With r2SCAN, we obtain for substitutional Mg on the Sc site in monoclinic Sc$_{2}$Ti$_{2}$O$_{7}$ [C2/m] (16.7% Mg-doped) a length of lattice vector a of 6.368 Å, a lattice parameter b of 8.885 Å, a unit-cell edge length c of 5.179 Å, a mean dopant–neighbour distance over the 6 closest atoms of 2.140 Å and a relative change in mean atomic volume of -0.506 %. Calculations on monoclinic BiSb$_{3}$Te$_{6}$ [Pm] with HSE06 yield a computed band gap of 0.27 eV. Experiment gives BiSb3Te6 (alloy, R-3m) a band gap of 0.17 eV (FTIR absorption edge). Calculations on cubic double perovskite Ba$_{2}$YNbO$_{6}$ (110) (8.9 Å slab) with PW91 yield an ionization potential (IP) of 5.05 eV. Calculations on tetragonal RuNiCu$_{3}$ (110) [I4mm] (3.6 Å slab) with PBEsol yield a workfunction of 4.85 eV. Calculations on a (001)-cut slab of Ta$_{3}$N$_{5}$ (around 10 Å in thickness) with HSE06@PBE yield an E$_{vac}$ − E$_{CBM}$ of 3.00 eV. With PBE+D3(BJ), we obtain for a 2D slab of trigonal Zn$_{2}$PBr [P3m1] (1-layer slab) a nearest-neighbor distance averaged over all atoms of 2.369 Å, a thickness t measured between outermost atomic centres of 3.687 Å and a length of lattice vector a of 3.976 Å. Calculations on monoclinic Al$_{2}$InGa$_{3}$As$_{4}$N$_{2}$ [Cm] with PET-MAD-S 1.6 (machine-learned potential) yield a polycrystalline shear wave velocity of 3.121 km/s and a θ$_{D}$ from the mean sound velocity of 388.1 K. Calculations on substitutional P on the Se site (next to 3 Ga) in hexagonal InGaSe$_{2}$ [P6$_{3}$mc] (-1.5% equibiaxial strain parallel to (0001), P doping level 6.25%) with PBE+D3(BJ) (remark: doubtful: the moment doesn't fit the electron count, so bands are partly filled on this k-mesh) yield a M$_{tot}$ per cell of 0.555 Bohr magnetons and a max. atomic spin moment m$_{s}$ of 0.063 Bohr magnetons. With vdW-DF2, we obtain for the (11-20) surface of Ga2NP [P3m1] (7.1 Å film) a computed minimum direct energy gap of 1.007 eV. Calculations on a 2D slab of hexagonal MoSeTe [P6$_{3}$mc] (2L) with rVV10 yield a cleaving energy of 0.52 J m-2. With SevenNet-l3i5 (machine-learned potential), we obtain for the neutral F vacancy (next to 1 Mg and 2 Zn) in orthorhombic MgZnF$_{4}$ [Cmmm] (biaxially strained by -2% in the (001) plane (tetragonal {001}), cell of 24 atoms, relative to the elemental phases) an E$_{f}$ of 5.66 eV. With LDA, we obtain for substitutional Cd on the In site in ε-In$_{2}$S$_{3}$ (substituted fraction x = 1/12) a substitution energy E$_{sub}$ of 1.41 eV. With optB86b-vdW, we obtain for substitutional Te on the Se site (next to 3 Ta) in hexagonal TaMoSe$_{4}$ [P$\bar{6}$m2] (substituted fraction x = 1/16) (remark: doubtful: it includes the strain energy of another functional's geometry) a substitution energy E$_{sub}$ of 0.92 eV. Calculations on substitutional P on the Se site (4-fold site) in rhombohedral K$_{3}$SbSe$_{4}$ [R3c] (substituted fraction x = 1/16) with PBEsol yield a M$_{tot}$ per cell of 0.999 Bohr magnetons and a max. atomic spin moment m$_{s}$ of 0.311 Bohr magnetons. Calculations on rhombohedral ScInGa$_{2}$O$_{6}$ [R3] with LAK (remark: doubtful: the cell isn't fully relaxed) yield a V/N of 11.2 Å³ per atom. Calculations on trigonal Hf$_{4}$Zr$_{3}$TiS$_{16}$ [P$\bar{3}$m1] with rev-vdW-DF2 (remark: doubtful: it includes the strain energy of another functional's geometry) yield a mixing energy relative to HfZrS$_{4}$ and HfTiS$_{4}$ in the P$\bar{3}$m1 structure of 2.044 meV per atom.